HfZr3CN3 (Amm2), neutral native nitrogen interstitial (N_i), 32-atom simulation cell / optB86b-vdW / N(E) within ~0.4 eV of E_F 0.259 states/eV per atom
zinc blende indium phosphide (110) surface (F-43m), 4.2-Å-thick slab / GGA-PBE / E_vac − E_CBM 3.57 eV; vs lab value: electron affinity = 4.4 eV ((110) face, derived from the photoelectric threshold)
InSbSeTe2 (R3m), sheet, 2 layers / rev-vdW-DF2 (remark: doubtful) / E_vac − E_CBM 4.52 eV
MgZrSb2 (R-3m) / GGA-PBEsol / formation energy -0.42 eV atom⁻¹